Calculated properties

With PBEsol, we obtain for LaVO4 (lanthanum vanadate) in No. 88 (external pressure of 1.5 GPa) (remark: without LO-TO splitting) a highest optical phonon frequency at Γ of 841 cm^-1. Measurements on LaVO4 (P21/c) at ambient pressure find a highest zone-centre phonon of 882 cm⁻¹ (single crystal, polarized Raman).
Calculations on Mo1 Nb1 W4 in No. 12 (external pressure of 2 GPa) with r²SCAN (remark: without LO-TO splitting) yield a highest optical phonon frequency at Γ of 275 cm^-1.
Calculations on Co1 Nb10 Rh1 in No. 12 with PET-OMat-S (machine-learned potential) (remark: without LO-TO splitting) yield a highest optical phonon frequency at Γ of 239 cm^-1.
Calculations on Au1 Li4 in No. 139 (cell parameters taken from AuMg4) with r²SCAN (remark: without LO-TO splitting) yield a highest optical phonon frequency at Γ of 364 cm^-1.
Calculations on Ni1 P3 Si2 in No. 44 (under uniaxial strain of +3% in the [100] direction, other dimensions fixed) with PBEsol (remark: without LO-TO splitting) yield a highest optical phonon frequency at Γ of 487 cm^-1.
Calculations on Ca1 Sn1 Zn1 in No. 186 (external pressure of 0.5 GPa) with r²SCAN (remark: without LO-TO splitting) yield a highest optical phonon frequency at Γ of 227 cm^-1.
With MEAM (force field), we obtain for D03-ordered triiron aluminide ((001) in-plane biaxial strain of -1%) (remark: without LO-TO splitting) a highest optical phonon frequency at Γ of 346 cm^-1.
Calculations on As1 Ga2 In1 N2 in No. 44 with r²SCAN (remark: without LO-TO splitting) yield a highest optical phonon frequency at Γ of 543 cm^-1.